| Formula | Space group | System | measured | Functional | Remark | Result |
|---|---|---|---|---|---|---|
| PdSb3Ta2 | P-4m2, #115 | - | - | HSE12s | - | DOS near E_F (about ±0.2 eV) 0.506 states/eV per atom |
| BaLaSr4 | Amm2, #38 | - | - | BEEF-vdW | - | DOS near E_F (about ±0.2 eV) 1.847 states/eV per atom |
| AlCu2Ga5La2 | Amm2, #38 | - | - | DFT-r2SCAN | - | DOS near E_F (about ±0.2 eV) 0.337 states/eV per atom |
| Al3Co3W2 | P4mm, #99 | - | - | GAM | - | DOS near E_F (about ±0.2 eV) 1.024 states/eV per atom |
| Fe2Hf3Ti | Amm2, #38 | in the unit cell of Hf3TiRu2 | - | DFT-r2SCAN | - | DOS near E_F (about ±0.2 eV) 1.041 states/eV per atom; spin polarization around the Fermi energy -37.72 %; highest spin magnetic moment among all atomic sites 1.776 μ_B |
| CCdMnSc2 | P4/mmm, #123 | - | - | HSE03 | not the ground state; doubtful | DOS near E_F (about ±0.2 eV) 0.435 states/eV per atom |
| MoO6W2 | P-31m, #162 | - | - | DFT-HSE06 | doubtful: the average over energy may be far from the value at the Fermi level itself, and can even change the other way | DOS near E_F (about ±0.2 eV) 0.208 states/eV per atom |
| Ge2PtTi | Pmc2_1, #26 | uniaxial strain ε = +3% along [010] | - | DFT-PBEsol | - | DOS near E_F (about ±0.2 eV) 0.660 states/eV per atom; strain energy per atom 4.845 meV/atom; tension-positive uniaxial stress 2.185 GPa |
| ScTe | P6_3/mmc, #194 | (10-10) in-plane biaxial strain of -0.75% | - | rSCAN | - | DOS near E_F (about ±0.2 eV) 0.577 states/eV per atom |
| Mg5TiZr4 | P4/mmm, #123 | - | - | DFT-r2SCAN | - | DOS near E_F (about ±0.2 eV) 0.604 states/eV per atom |
| Al6MgSc | P4/mmm, #123 | (001) in-plane biaxial strain of -0.5% | - | DFT-r2SCAN | - | DOS near E_F (about ±0.2 eV) 0.349 states/eV per atom; strain energy per atom 0.492 meV/atom; ⟨σ_∥⟩ (tension positive) -0.969 GPa |
| Cd5SSe3Te | I4mm, #107 | - | - | LAK | - | DOS near E_F (about ±0.2 eV) 0.063 states/eV per atom |
| VMo2S4 | C2/m | - | - | WC | - | DOS near E_F (about ±0.2 eV) 0.505 states/eV per atom; spin polarization around the Fermi energy 0.75 %; highest spin magnetic moment among all atomic sites 1.778 μ_B |
| BiC2Y2 | I4/mmm, #139 | - | - | DFT-PBEsol | - | DOS near E_F (about ±0.2 eV) 0.307 states/eV per atom |
| LaLi2Ni | Cmcm, #63 | in the unit cell of Mg2LaNi | - | DFT-HSE06 | - | DOS near E_F (about ±0.2 eV) 0.598 states/eV per atom |
| γ′-AlNi3 | Pm-3m, #221 | (001) in-plane biaxial strain of -2% | unstrained AlNi3 (cubic Cu3Au type (L1_2), Pm-3m): ordered moment = 0.075 μB (for Ni, magnetisation) | DFT-PBEsol | - | DOS near E_F (about ±0.2 eV) 0.928 states/eV per atom; avg. Fermi velocity v_F 2.340 10⁵ m/s; spin polarization around the Fermi energy -33.37 %; highest spin magnetic moment among all atomic sites 0.229 μ_B; strain energy per atom 7.033 meV/atom; ⟨σ_∥⟩ (tension positive) -5.238 GPa |
| Ag2AuNi | P4/mmm, #123 | at p = 6 GPa | - | TPSS | doubtful: the average over energy may be far from the value at the Fermi level itself, and can even change the other way | DOS near E_F (about ±0.2 eV) 0.592 states/eV per atom |
| MoNi2S2Se4 | P3m1, #156 | - | - | rVV10 | - | DOS near E_F (about ±0.2 eV) 0.465 states/eV per atom |
| SnTi2 | P6_3/mmc, #194 | +2.4% equibiaxial strain in (10-10), other strain components zero | - | r2SCAN+SOC | - | DOS near E_F (about ±0.2 eV) 0.544 states/eV per atom; strain energy per atom 17.59 meV/atom; ⟨σ_∥⟩ (tension positive) 6.118 GPa |
| ThCr2Si2-type As2BaPd2 | - | at p = 3 GPa | - | optPBE-vdW | - | DOS near E_F (about ±0.2 eV) 0.447 states/eV per atom |
| B19 MoRh | Pmma | +1.2% uniaxial strain along [100] | - | DFT-PBEsol | - | DOS near E_F (about ±0.2 eV) 0.774 states/eV per atom; avg. Fermi velocity v_F 5.188 10⁵ m/s; strain energy per atom 3.038 meV/atom; tension-positive uniaxial stress 5.514 GPa |
| Ag4HfZr | Immm, #71 | - | - | DFT (LDA) | - | DOS near E_F (about ±0.2 eV) 0.657 states/eV per atom |
| Bi2In | P6/mmm, #191 | uniaxial strain ε = -0.8% along [1-100] | - | DFT-r2SCAN | - | DOS near E_F (about ±0.2 eV) 0.498 states/eV per atom |
| Zr6N | P-31m | +1% uniaxial strain along [11-20] | - | WC | - | DOS near E_F (about ±0.2 eV) 0.926 states/eV per atom |
| Fe5GaGeMn | Amm2, #38 | uniaxial strain ε = +1.5% along [010] | - | DFT (LDA) | - | DOS near E_F (about ±0.2 eV) 1.067 states/eV per atom; spin polarization around the Fermi energy -1.27 %; highest spin magnetic moment among all atomic sites 1.960 μ_B |
| CdCoF5 | Immm, #71 | +1.2% shear deformation between [010] and [001] | - | vdW-DF-cx | - | DOS near E_F (about ±0.2 eV) 0.753 states/eV per atom; spin polarization around the Fermi energy -74.32 %; highest spin magnetic moment among all atomic sites 2.771 μ_B |
| WC-type NTa | - | (10-10) in-plane biaxial strain of -2.4% | - | DFT (LDA) | - | DOS near E_F (about ±0.2 eV) 0.048 states/eV per atom; strain energy per atom 34.03 meV/atom; ⟨σ_∥⟩ (tension positive) -22.66 GPa |
| AuBa6Zn | I4/mmm, #139 | - | - | DFT-HSE06 | - | DOS near E_F (about ±0.2 eV) 1.062 states/eV per atom |
| Mn6GaGe | P-6m2 | - | - | DFT (LDA) | - | DOS near E_F (about ±0.2 eV) 1.699 states/eV per atom; spin polarization around the Fermi energy -16.50 %; highest spin magnetic moment among all atomic sites 2.357 μ_B |
| CCoPdY2 | P4/mmm, #123 | (001) in-plane biaxial strain of +1% | - | BEEF-vdW | - | DOS near E_F (about ±0.2 eV) 0.502 states/eV per atom; strain energy per atom 2.648 meV/atom; ⟨σ_∥⟩ (tension positive) 2.389 GPa |
| CoNi2 | Cmcm, #63 | - | - | DFT-r2SCAN | - | DOS near E_F (about ±0.2 eV) 0.895 states/eV per atom; spin polarization around the Fermi energy -69.31 %; shear modulus (VRH average) 94.71 GPa; aggregate Young's modulus Y (VRH) 248.2 GPa; highest spin magnetic moment among all atomic sites 2.011 μ_B; ν (Hill average) 0.310 |
| FeB-type GeZr | - | - | - | optB86b-vdW | - | DOS near E_F (about ±0.2 eV) 0.247 states/eV per atom |